compound	space group	case	theory	remark	result	lab value
wurtzite BP	-	at a pressure of 7.5 GPa	DFT-PBEsol	-	cell volume per atom 11.1 Å³ per atom	BP (F-43m) at ambient pressure: volume 11.77 Å³/atom (diffraction)
TiCoPt3Si10	R3m	-	PET-OMat-S (machine-learned potential)	-	Hill-averaged shear modulus GH 39.20 GPa; Young's modulus E in the Hill approximation 106.9 GPa; C11 185.2 GPa; C12 105.0 GPa; C13 89.47 GPa; C33 246.8 GPa	-
Si3Ge5	P-43m	+1% biaxial strain parallel to (001), zero out-of-plane strain	Tersoff (force field)	-	frequency of the lowest Γ-point optical mode (negative values denote imaginary frequencies) 167.9 cm-1	-
elpasolite Cs2NaYF6	Fm-3m	-	DFT-PBE	-	calculated bandgap 6.89 eV	-
manganese iron aluminum antimonide MnFeAlSb	P21	-	DFT-PBE	-	ΔEf -0.02 eV per atom	-
AlB3N4	Pm	under uniaxial strain of -1% in the [100] direction	rev-vdW-DF2	doubtful	hole effective mass mh* harmonically averaged over directions 0.972 m0	-
strontium hafnium titanium oxide Sr3HfTiO7	I4mm	+2.4% (001) biaxial strain	PBE0	-	calculated direct band gap 4.349 eV	-
C	-	sheet, -1.2% biaxial strain in its plane	DFT-PBE	-	calculated bandgap 0.00 eV	-
NbWSTe3	P3m1	-	DFT (LDA)	-	mean density of states in a window of roughly ±0.2 eV centred on EF 0.695 states/eV per atom	-
AgAuTe	Cmcm	-4.5% uniaxial strain along [001]	PET-OMat-S+D3(BJ) (machine-learned potential)	doubtful: it relaxed to a cell whose proportions differ from the given one's by over 8%	cell volume per atom 23.3 Å³ per atom	-
bismuth iron aluminum oxide Bi2FeAlO6	P4/mmm	at a pressure of 3 GPa	DFT-PBEsol	-	cell volume per atom 10.6 Å³ per atom	-
indium bromide InBr3	-	2D form	PET-OMat-S (machine-learned potential)	-	ΔEf -1.01 eV per atom	-
Fe3CoS2Se2	Pm	-	DFT-PBEsol	-	mean density of states in a window of roughly ±0.2 eV centred on EF 0.769 states/eV per atom	-
TaMnFe4 intermetallic	P-6m2	-	SevenNet-l3i5 (machine-learned potential)	-	C44 67.28 GPa	-
VWSSe3	P3m1	+3% (0001) biaxial strain	DFT-PBE	-	net magnetization 0.15 μB per atom	-
InB2As3	Fmm2	-	SevenNet-0 (machine-learned potential)	doubtful: it includes the strain energy of another functional's geometry	ΔEf 0.42 eV per atom	-
tantalum niobium nitride TaNbN2	P-6m2	-	DFT (LDA)	-	calculated bandgap 0.00 eV	-
In2CdMnCl6	R3	-	MACE-MPA-0 (machine-learned potential)	doubtful: it relaxed to a cell whose proportions differ from the given one's by over 8%	ΔEf -1.11 eV per atom	-
Mo2Si5C7	R3m	at a pressure of 4 GPa	DFT-PBEsol	-	a-axis lattice constant 3.072 Å; cell length c 55.38 Å; theoretical density 4.582 g/cm^3; mean distance to the closest neighbouring atom 1.898 Å; shortest Si–neighbor distance in the first coordination shell 1.874 Å; d_max from Si to its first coordination shell 1.901 Å	-
manganese iodide MnI2	C2/m	under uniaxial strain of +0.8% in the [010] direction	DFT-PBE	-	maximum site-projected spin moment 4.225 μ_B	unstrained MnI2 (hexagonal, P-3m1): ordered moment 4.6 μB (for Mn, neutron diffraction)
Y4Sc2InGaN8	Cm	-2.4% (001) biaxial strain	DFT-PBEsol	-	calculated bandgap 0.60 eV	-
Ti	Fm-3m	-	DFT-r2SCAN	-	mean density of states in a window of roughly ±0.4 eV centred on EF 1.467 states/eV per atom	-
GeSiCSn	R3m	under uniaxial strain of -2% in the [0001] direction	DFT (LDA)	-	cell volume per atom 17.5 Å³ per atom	-
InGaSb2	Cm	Cm order with 54% unlike pairs	revPBE	doubtful: it includes the strain energy of another functional's geometry	energy relative to the Cm ordering with 58% unlike pairs 4.366 meV/atom	-